formula  symmetry  case  theory  remark  result  measured
B₂NP  Cmm2  at 4 gigapascals  r2SCAN+D3(BJ)  -  longest B–neighbour distance in the first coordination sphere 1.541 Å; ΔV/V -9.678 %  -
TaWMo₂  P2/m  -1% (001) biaxial strain  PBE  -  a-axis length 2.759 Å; unit-cell edge length b 4.460 Å; c-axis length 5.361 Å; density 14.21 g/cm^3; average nearest-neighbor distance 2.744 Å; shortest W–neighbor distance in the first coordination shell 2.739 Å  -
ZrNiSi₂  Pmn2₁  -  AM05  -  density of states N(E) averaged over approximately E_F ± 0.2 eV 0.305 states/eV per atom  -
ordered CdMnSe₀.₅Te₁.₅  P3m1  +1.5% uniaxial strain parallel to [1-100]  PBE  -  mean ε_trans -0.537 %  -
K2NiF4-type Ca₂GeO₄  -  at 5 gigapascals  r2SCAN  -  volume 11.3 A^3/atom  Ca2GeO4 (Pnma) at ambient pressure: volume 14.46 Å³/atom (295 K, diffraction)
Mn4Te3Se  R-3m  -  MACE-MPA-0 (machine-learned potential)  -  formation energy from the elements -0.15 eV atom⁻¹  -
ordered AlSe₀.₅S₀.₅  -  nanosheet  LDA  -  CBM depth below vacuum 4.23 eV  -
Ba₂RuTaO₆  Fm-3m  -  r2SCAN  -  density of states N(E) averaged over approximately E_F ± 0.2 eV 0.337 states/eV per atom; electron spin polarization in an energy window around E_F -99.99 %; maximum spin magnetic moment on a single atom 0.639 μ_B  -
ZnSiN2  P21/c  -  HSE06  -  theoretical band gap 4.41 eV  -
CdI₂  -  nanosheet, in-plane ε_xx = ε_yy = +1.5%  PBEsol  -  theoretical smallest direct gap 2.670 eV  -
TiPt₂S₂Se₄  -  nanosheet, -2% uniaxial strain along the shortest lattice vector  PBE  doubtful  CBM depth below vacuum 4.88 eV  -
Bi₂Te₂Se  -  nanosheet, in-plane ε_xx = ε_yy = +1.5%  r2SCAN  -  CBM depth below vacuum 4.80 eV  -
DyMn₆Ge₄Si₂  P6/mmm  -  PBE  -  formation energy from the elements -0.37 eV atom⁻¹  -
MnS2  Pnnm  -  PBE  -  maximum spin magnetic moment on a single atom 1.294 μ_B  MnS2 (Pa-3): ordered moment 5 μB (for Mn, 4.2 K)
1T-NbTe₂  P-3m1  (0001) in-plane biaxial strain of +3%, no out-of-plane cell relaxation  LDA  -  density of states N(E) averaged over approximately E_F ± 0.2 eV 0.699 states/eV per atom; mean Fermi speed 4.141 10⁵ m/s  -
ordered W₀.₇₅Mo₀.₂₅SeTe  Cm  -  HSE06@PBE  -  theoretical smallest direct gap 1.323 eV  -
TaNbMnNi₅  P2₁/m  -  PBE  -  magnetic moment 0.33 μB per atom  -
C  Fd-3m  +0.5% (111) biaxial strain  PBE  -  lowest zone-center optical phonon frequency (negative if imaginary) 1280 cm⁻¹  -
HfSiO₄  P312  -  PBEsol  -  density 3.264 g/cm^3; average nearest-neighbor distance 1.698 Å; a-axis length 5.811 Å; c-axis length 9.415 Å; mean distance d_avg of the 4 nearest atoms from the Hf site 1.926 Å  HfSiO4 (hafnon, I41/amd): density 6.976 g/cm³ (X-ray)
HfPtS4  P2/m  -  TASK  -  m_h* (harmonic average over directions) 0.619 mₑ  -
CoZnO₂  P3m1  P3m1 ordered phase, 33% dissimilar pairs  PBE+U  -  theoretical band gap 0.98 eV  -
LuInGa₂O₆  R3  +1.6% (0001) biaxial strain  PBEsol  -  CBM effective mass 0.25 mₑ  -
Cs2SnPbCl6  P4/mmm  -  PBEsol  -  volume 34.5 A^3/atom  -
BP  P-6m2  -  LDA  -  volume 15.5 A^3/atom  BP (F-43m): volume 11.68 Å³/atom (diffraction)